Simulation summary

Formula, Space group, System, Theory, Volume per atom [Å3/atom], lab value
Pb₃ZrTi₂O₉, #164, -, vdW-DF-cx, 12.9, -
rutile hafnium oxide, -, [110] axis strained uniaxially by +1%, PBEsol, 12.6, unstrained HfO2 (P21/c): volume = 11.53 Å³/atom (diffraction)
Ba₂TiRuO₆, #123, (001) in-plane biaxial strain of -3%, PET-OMat-S (machine-learned potential), 12.7, -
CsKH₆SnO₆, #146, -, PBEsol, 11.3, -
ordered PtPdGe₀.₅Si₁.₅, #6, [010] axis strained uniaxially by -0.75%, SevenNet-l3i5 (machine-learned potential), 15.7, -
Pb2HfTiO6, I4mm, -, PBEsol, 13.1, -
HfZrN2, P4/mmm, +3% biaxial strain in the (001) plane, SevenNet-l3i5 (machine-learned potential), 12.5, -
titanium nitride, -, -, PBE, 9.6, volume = 9.49 Å³/atom (diffraction)
rhombohedral copper scandium oxide, -, 6 GPa, LAK, 12.8, CuScO2 (R-3m) at ambient pressure: volume = 12.75 Å³/atom (diffraction)
Nb₄CN₃, #25, 12 GPa, PBE, 10.7, -
In2CuSn, P21/m, -, PBE, 23.6, -
ordered W₀.₅Mo₀.₅Co₃, #187, (0001) in-plane biaxial strain of +1%, PET-OMat-S (machine-learned potential), 11.6, -